At the PBE level, a 2D sheet of 1T-GeI₂ (2 monolayers) shows an IP of 5.79 eV.
At the HSE06@PBE level, an ordered Cd₀.₅Zn₀.₅Se(112̄0) slab (R3m) (4.1 Å thick layer) shows a calculated minimum direct energy gap of 2.995 eV. As measured, bulk Cd0.5Zn0.5Se (alloy, F-43m) has a band gap of 2.1 eV (experimental value quoted from Adachi's 2009 compilation).
At the r²SCAN level, a neutral vacant zinc site in TiZnTe₄ (P2/m) (relative to the pure elements, supercell of 24 atoms) (remark: doubtful: it includes the strain energy of another functional's geometry) shows a formation energy of 0.85 eV.
At the r²SCAN+D3(BJ) level, 2H-SnS2 (P-3m1) shows an atomic volume of 23.0 Å³/atom.
At the r²SCAN level, ScGa₃O₆ (R3) shows a formation enthalpy of -2.51 eV atom⁻¹.
According to HSE06@PBE, a c-Si(111) slab (12.6-Å-thick slab passivated with hydrogen) has a calculated minimum direct energy gap of 2.345 eV. As measured, bulk Si (Fd-3m) has a smallest direct gap of 3.4 eV (300 K).
At the LDA level, a Ga₃SbAs₂(112̄0) slab (P3m1) (10.4 Å thick layer) (remark: doubtful: it includes the strain energy of another functional's geometry) shows a surface energy of 0.67 J/m^2.
At the r²SCAN level, a substitutional tin impurity at the arsenic site in ZrCuSiAs (P4/nmm) (1 in every 8 substituted) shows a density of states within about 0.4 eV of the Fermi energy of 0.196 states/eV per atom.
At the r²SCAN level, InGaAl₄P₆ (P3m1) (remark: doubtful: the cell and its end members may not have kept one structure) shows an energy of mixing ΔE_mix (reference states: GaAl₂P₃ and InAl₂P₃, both in space group P3m1) of 3.773 meV per atom.
At the PBEsol level, Sc₂MgO₄ (Fd3̄m) shows a highest phonon frequency at q = 0 for the cell used in the calculation of 617.7 cm-1.
At the AM05 level, an ordered InP₀.₈As₀.₂(112̄0) slab (R3m) (4.2 Å thick layer) shows an IP of 5.21 eV.
According to PBEsol, the (001) surface of monoclinic ZrO2 (P21/c) (5.2 Å film) has an IP of 7.13 eV.
According to MACE-MPA-0+D3(BJ) (machine-learned potential), a substitutional germanium impurity at the aluminum site (site 1 of 3) in ordered In₀.₅Al₁.₅O₃ (R3) (1 in every 12 substituted) has a substitutional energy of 4.46 eV.
At the SevenNet-0+D3(BJ) (machine-learned potential) level, a neutral vacant magnesium site in β-MgCl₂ (Mg-rich chemical potentials, 72 atoms per supercell, biaxial ε∥ = +1% in (0001)) shows a formation energy of 5.77 eV.
At the PBE level, the (110) surface of Cs2Au2Br3Cl3 (Fmm2) (16.1 Å film) shows a distance between the top and bottom atomic planes of the slab of 15.29 angstrom.
At the MACE-MPA-0 (machine-learned potential) level, a neutral vacant carbon site (next to 1 Hf, 2 Mo and 3 Ti) in Ti₂HfMoC₄ (P2/m) (relative to the pure elements, supercell of 32 atoms) shows a formation energy of -0.05 eV.
According to PBE+D3(BJ), a neutral vacant platinum site (site 1 of 5) in ordered PtS₀.₈Se₁.₂ (P1) (relative to the pure elements, supercell of 30 atoms) has a formation energy of 3.01 eV.
According to vdW-DF-cx, ordered CdTe₀.₇₅Se₀.₂₅ (P4̄3m) has a K0 of 47 GPa.
At the MACE-MPA-0 (machine-learned potential) level, Sc₅InN₆ (Cmmm) shows a formation enthalpy of -1.58 eV atom⁻¹.
According to PET-MAD-S 1.6 (machine-learned potential), Cd₃STe₂ (I4̄m2) has a formation enthalpy of -0.63 eV atom⁻¹.
At the PBE+D3 level, a 2D sheet of InSe (R3m) (1-layer-thick film) (remark: doubtful: it includes the strain energy of another functional's geometry) shows a formation enthalpy of -0.48 eV atom⁻¹.
At the LDA level, PbGe3Se4 (I4/mmm) shows an atomic volume of 22.7 Å³/atom.
At the PBE+D3(BJ) level, a sheet of WSSe (P-3m1) (3 layers) shows an avg. NN distance rNN of 2.453 angstrom, a vertical height h between the lowest and highest atoms of 15.76 angstrom and an average spacing between neighboring layers of 6.246 angstrom.
At the LDA level, a neutral vacant tellurium site (next to 3 Sb) in a sheet of SnScSbTe₄ (28-site supercell) (remark: doubtful) shows a workfunction of 4.43 eV.
According to PBEsol, an ordered Li₃Sb₀.₅As₀.₅(101̄0) slab (R3̄m) (6.5 Å thick layer) has an avg. NN distance rNN of 2.520 angstrom, a distance between the top and bottom atomic planes of the slab of 5.974 angstrom and a closest atom–atom distance of 2.369 angstrom.
At the r²SCAN level, Rh2LiAuPb8 (P422) (remark: doubtful: it includes the strain energy of another functional's geometry) shows an energy of mixing ΔE_mix (reference states: RhAuPb₄ and RhLiPb₄, both in space group I422) of 2.709 meV per atom.
According to PBEsol, SrPbHfTiO₆ (Pmmm) has a formation enthalpy of -2.86 eV atom⁻¹.
At the PBEsol+D3 level, a substitutional aluminum impurity at the silicon site in ordered MgGe₀.₅Si₀.₅N₂ (P2₁) (1 in every 4 substituted) (remark: doubtful: it includes the strain energy of another functional's geometry) shows a substitutional energy of 2.32 eV.
According to PBEsol, a L12 MnPt₃(111) slab (Pm3̄m) (6.7 Å thick layer) has a surface energy of 2.04 J/m^2.
At the r²SCAN+D3(BJ) level, a neutral vacant selenium site in ordered HgS₀.₅Se₀.₅ (P3m1) (-3% biaxial strain in the (0001) plane, 36-atom supercell) shows a calculated largest spacing between adjacent energy levels near the Fermi level of 0.430 eV and a calculated HOMO-LUMO energy gap ΔEHL of 0.430 eV.
According to PBEsol, Mg₁₀CdPb (P6̄2m) (remark: without LO-TO splitting) has a maximum zone-center phonon frequency (no LO-TO splitting) of 250 cm-1.
According to PBE+D3(BJ), a 2D sheet of NbW₃S₅Se₃ (Cm) (2 monolayers) has a cleavage energy of 0.63 J/m^2.